{"formula": "InAlPSb", "sg": "R3m", "case": "(11-20) surface, 8.4 Å film", "xc": "r2SCAN+rVV10", "electron affinity χ [eV]": 4.0}
{"formula": "Ba2Sr4TiO8", "sg": "I4/mmm, tetragonal", "xc": "HSE06", "calculated band-gap energy [eV]": 4.0}
{"formula": "post-perovskite MgGeO3", "sg": "Cmcm", "case": "Fe substituting for Ge, 25% Fe", "xc": "PBEsol", "unit-cell edge length a [Å]": 2.818, "b-axis lattice constant [Å]": 9.304, "c lattice constant [Å]": 6.927, "avg. dopant–NN distance (6 neighbors) [Å]": 1.889, "change in average atomic volume [%]": -1.028}
{"formula": "α-quartz germanium dioxide", "sg": "P3_121, trigonal", "case": "Na(Ge), substituted fraction x = 1/9", "xc": "HISS", "calculated largest Eg near the Fermi energy [eV]": 4.208, "calculated energy separation between the highest filled and lowest empty states [eV]": 4.208, "net magnetic moment of the simulation cell (spin only) [Bohr magnetons]": 1, "largest local magnetic moment (spin contribution) [Bohr magnetons]": 0.800, "measured": "undoped GeO2 (hexagonal, quartz type, P3121): band gap 6.6 eV"}
{"formula": "Zr2ZnN", "sg": "R-3m, rhombohedral", "case": "Hf(Zr), substituted fraction x = 1/14", "xc": "HSE12s", "electronic DOS in a window of about ±0.4 eV centered on the Fermi energy [states/eV per atom]": 0.364}
{"formula": "In3Al4P2As5", "sg": "Cm, monoclinic", "xc": "HSE06", "unit-cell edge length a [Å]": 17.88, "b-axis lattice constant [Å]": 4.102, "c lattice constant [Å]": 10.04, "mass density [g cm⁻³]": 4.326, "mean nearest-neighbor separation [Å]": 2.452, "β angle of the conventional unit cell [deg]": 112.1}
{"formula": "Sc2Cu2Zn3", "sg": "C2/m, monoclinic", "case": "(100) surface plane, t_film = 8.3 Å", "xc": "LDA", "remark": "doubtful: it includes the strain energy of another functional's geometry", "E_surf [J m⁻²]": 1.9}
{"formula": "Y4CuZn2Ga", "sg": "R-3m, rhombohedral", "case": "(11-20) surface plane, t_film = 12.4 Å", "xc": "r2SCAN", "electronic DOS in a window of about ±0.2 eV centered on the Fermi energy [states/eV per atom]": 0.778}
{"formula": "C54 titanium digermanide", "xc": "SevenNet-0 (machine-learned potential)", "average volume per atom [Å^3/atom]": 16, "measured": "volume 15.97 Å³/atom (diffraction)"}
{"formula": "CuAl2-type Ta2Ni", "case": "Ti(Ni), substituted fraction x = 1/8", "xc": "r2SCAN+rVV10", "electronic DOS in a window of about ±0.4 eV centered on the Fermi energy [states/eV per atom]": 0.864}
{"formula": "Ti3PtC2", "sg": "P63/mmc", "case": "B substituting for C, 1 in 16", "xc": "PBEsol", "electronic DOS in a window of about ±0.4 eV centered on the Fermi energy [states/eV per atom]": 0.543}
{"formula": "VSn2", "sg": "P6_422, hexagonal", "xc": "PBEsol", "ΔHf [eV atom⁻¹]": 0.1}